Calculated properties

| formula | symmetry | case | theory | remark | result | observed |
|---|---|---|---|---|---|---|
| SnGe | P-6m2 | +2% biaxial strain in the (11-20) plane | GGA-PBEsol | - | density of states within about 0.2 eV of the Fermi energy 0.069 states/eV per atom; strain energy 7.470 meV per atom; avg. in-plane stress (+ = tension) 2.122 GPa | - |
| ScCuZn | Cmcm, No. 63 | - | GGA-PBEsol | - | B0 102 GPa | - |
| Na₂ZnSiO₄ | Pc, No. 7 | -2.4% biaxial strain parallel to (001) | GGA-PBE | - | cell volume per atom 13 A^3/atom | unstrained Na2ZnSiO4 (Pc): volume 12.51 Å³/atom (diffraction) |
| Sn₂Cd₂Se₃Te | Pmmm, No. 47 | +2.25% biaxial strain parallel to (001) | GGA-PBE | - | lattice parameter a 4.344 Å; lattice parameter b 6.068 Å; c-axis lattice parameter 8.379 Å; volumetric mass density 6.216 g/cm3; average nearest-neighbor distance 2.972 Å; shortest Sn–neighbor distance in the first coordination shell 2.933 Å | - |
| SnPtS₄ | - | two-dimensional structure, uniaxial strain εxx = +2%, x ∥ shortest lattice vector | r²SCAN | - | lattice parameter a 3.679 Å; lattice parameter b 6.204 Å; average nearest-neighbor distance 2.429 Å; distance between the outermost atomic planes 2.782 Å; shortest Pt–neighbor distance in the first coordination shell 2.397 Å; longest Pt–neighbour distance in the first coordination sphere 2.414 Å | - |
| CdPbO2 | P4mm | at 1 GPa | r2SCAN+rVV10 | doubtful | conduction-band effective mass 0.55 m_e | - |
| KF | Fm-3m | - | r2SCAN+D3(BJ) | - | computed lowest direct bandgap 7.009 eV | band gap 10.9 eV (rocksalt, 80 K, direct, Γ15(3/2)-Γ1 interband threshold, optical absorption) |
| GeSnO₄ | P6̄m2, No. 187 | - | GGA-PBEsol | - | volumetric mass density 2.843 g/cm3; average nearest-neighbor distance 1.781 Å; lattice parameter a 5.953 Å; c-axis lattice parameter 9.718 Å; Sn-site bond length averaged over the 4 nearest neighbours 1.905 Å | - |
| Ga₃AlO₆ | R3, No. 146 | - | MACE-MPA-0 (machine-learned potential) | - | cell volume per atom 10 A^3/atom | - |
| TmFe4Zn8 | Fmm2 | - | GGA-PBE | 4f levels left out | computed band gap on the k-point mesh, which may exceed the true gap (0 if below 0.1 eV) 0.00 eV | - |
| HfWNi2 | Pmmm | - | SevenNet-l3i5 (machine-learned potential) | doubtful: it relaxed to a cell whose proportions differ from the given one's by over 8% | G_Hill 36.06 GPa; polycrystalline Young's modulus (Hill) 101.3 GPa; polycrystalline Poisson's ratio ν (Hill average) 0.405; longitudinal wave velocity of the polycrystalline aggregate 4.096 km/s; transverse wave speed cT in a polycrystalline solid 1.638 km/s; ΘD (elastic) 224.9 K | - |
| Ti₄C₃N | Pm3̄m, No. 221 | -1.6% biaxial strain parallel to (001) | GFN1-xTB (tight binding) | - | cell volume per atom 9 A^3/atom | - |